Simulation summary

compound	symmetry	case	theory	remark	result	lab value
C$_4$H$_5$BrClN$_3$	P$\bar{1}$	+1.5% biaxial strain in the (001) plane	r²SCAN+D3(BJ)	-	mean atomic volume 12.0 Å³ per atom	unstrained C4H5BrClN3 (P-1): volume = 11.97 Å³/atom (158 K, diffraction)
La1 O2 Te1 Y1	I4mm	-0.8% biaxial strain in the (001) plane	r²SCAN+rVV10	-	harmonic mean of the directional hole effective masses 0.478 m_0; strain-induced change in total energy 1.584 meV per atom; ⟨σ$_∥$⟩ (tension positive) -1.563 GPa	-
Al4 Ga3 In1 N8	P3m1	at 6 GPa	DFT-HSE06	-	computed E$_g$ (direct) 2.695 eV; harmonic mean of the directional hole effective masses 0.828 m_0	-
Ba1 La1 O6 Sr1 Ta1	Cm	-	DFT-PBEsol	-	optical transition energy (median) 7.771 eV	-
Cd1 F6 Pb1	R$\bar{3}$	-	DFT-PBEsol	-	CBM effective mass 0.34 m_0	-
Au1 Cs1 Hg1 Se2	Cmme	on the lattice of CsAuHgS2	DFT-HSE06	-	computed E$_g$ (direct) 2.233 eV	-
Ti3Al4	I4/mmm	-	BEEF-vdW	-	mean atomic volume 16.3 Å³ per atom	-
Ga2Te5	I4/m	-	SCAN	-	harmonic mean of the directional hole effective masses 0.469 m_0	-
Al5 Co4 W1	P4/mmm	-	DFT-HSE06	-	net spin moment 0.19 μB per atom	-
Fe5 Ga2 Ge1	I4/mmm	-	DFT-r2SCAN	doubtful: it includes the strain energy of another functional's geometry	heat of formation 0.10 eV atom⁻¹	-
Au1 Cu1 Zn2	Pmmn	-0.8% biaxial strain in the (001) plane	PET-OMat-S (machine-learned potential)	-	lowest ω$_{opt}$(Γ) (< 0 if imaginary) 60.72 cm⁻¹	-
Au6 Sn5	C2/c	-	DFT-r2SCAN	-	mean atomic volume 22.6 Å³ per atom	-
Pt3AgIn2	P4/mmm	-	DFT-PBEsol	-	K$_0$ 173 GPa	-
K2Al2Se3S	Pm	on the lattice of Rb2Al2Se3S	mBEEF	-	optical transition energy (median) 7.131 eV	-
O4 S3 Y4	Amm2	at 1.5 GPa	SevenNet-l3i5 (machine-learned potential)	-	mean atomic volume 17.0 Å³ per atom	-
Ag2 As2 Ba1 Ca1	P$\bar{3}$m1	-1.5% uniaxial strain along [11-20]	GW (G₀W₀@HSE06)	-	computed E$_g$ (direct) 0.460 eV	-
YHfGe	P4/nmm	on the lattice of YTiGe	DFT-r2SCAN	-	computed energy band gap 0.00 eV	-
ordered La$_3$In$_{0.5}$Ga$_{0.5}$	P$\bar{6}$m2	-	BLYP	-	computed energy band gap 0.00 eV	-
zinc-blende MgSe	F-43m	-3% biaxial strain in the (001) plane	DFT-HSE06	-	computed E$_g$ (direct) 3.646 eV; optical transition energy (median) 7.451 eV; strain-induced change in total energy 7.778 meV per atom; ⟨σ$_∥$⟩ (tension positive) -1.635 GPa	unstrained MgSe (zincblende, F-43m): band gap = 4.0 eV
C2 Co1 O6 Pb1	R$\bar{3}$m	-	DFT-r2SCAN	-	mean atomic volume 11.6 Å³ per atom	-
C22H18N4O6S2	P21/c	+1% uniaxial strain along [100]	DFT (LDA)	doubtful	CBM effective mass 4.81 m_0	-
F6 Mg1 Mn1	R$\bar{3}$	at 10 GPa	DFT-r2SCAN	-	maximum local spin moment 2.748 μ_B	-
L12 FePd3	Pm-3m	-1.6% uniaxial strain along [110]	PBEsol+DMFT	-	max. long-lived d moment (PM state) 2.971 μ_B; instantaneous d-shell moment (maximum over sites) 3.081 μ_B	-
In1 Sb1 Te3	P3m1	-	rVV10	-	electronic density of states near the Fermi level (within about 0.2 eV) 0.175 states/eV per atom	-
Ruddlesden-Popper K$_3$Zn$_2$F$_7$	-	-	DFT (LDA)	-	computed E$_g$ (direct) 5.838 eV	-
Cd3SeTe2	I4/mmm	-	DFT-r2SCAN	-	mean atomic volume 26.7 Å³ per atom	-
Sr2InBi5	Cmmm	-	r²SCAN+SOC	-	computed energy band gap 0.00 eV	-
Cd2 Lu1 Pt1	Cmcm	-	PET-OMat-S (machine-learned potential)	-	G$_H$ 27.74 GPa; modulus of elasticity (Hill average) 74.75 GPa; Hill-averaged Poisson ratio 0.347; polycrystalline longitudinal sound velocity 3.227 km/s; polycrystalline transverse sound velocity 1.561 km/s; elastic Debye temperature θ$_D$ 187.3 K	-
S8 Ta1 W3	P$\bar{6}$m2	-	r²SCAN+rVV10	-	crystal density 7.408 g cm⁻³; mean nearest-neighbour distance 2.423 Å; lattice parameter along the a axis 3.213 Å; cell parameter along the c axis 24.80 Å; mean bond length between the S site and its 3 nearest neighbours 2.423 Å	-
Ga1 Rh2 Zr1	Fm$\bar{3}$m	-	DFT-PBEsol	-	heat of formation -0.86 eV atom⁻¹	-
Al1 C1 La1	Cmcm	-	DFT-r2SCAN	-	electronic density of states near the Fermi level (within about 0.2 eV) 0.170 states/eV per atom	-
N3 Ti2 Zr1	I4/mmm	-	TPSS	-	electronic density of states near the Fermi level (within about 0.2 eV) 0.386 states/eV per atom	-